PuGe2 in C2/c (+1.5% uniaxial strain along [001]) was studied in r²SCAN, where its cell volume per atom equals 22.0 Å^3/atom. Experimentally, unstrained PuGe2 (I41/amd) has a volume of 19.36 Å³/atom (diffraction).

orthorhombic BaO6SrZr2 in No. 38 was studied in mBJ (remark: doubtful: the result may have an error that comes from the set-up or the analysis), where its direction-averaged hole mass mh (harmonic mean) equals 1.585 m₀.

cubic Ru3Ta in No. 221 (same cell size and shape as VRu3) was studied in PBEsol+SOC, where its DOS within ~0.2 eV of EF equals 0.973 states/eV per atom, its Fermi-surface average of vF equals 5.355 10⁵ m/s, its polycrystalline shear modulus in the Voigt-Reuss-Hill approximation equals 185.7 GPa, its VRH Young's modulus equals 485.9 GPa, its elastic tensor component C11 equals 583.2 GPa and its elastic tensor component C12 equals 342.6 GPa.

trigonal As2Se5Sn2 in No. 164 (applied [1-100]–[0001] shear of +3%) was studied in HSE03, where its calculated lowest direct band-gap energy E_dir equals 0.528 eV.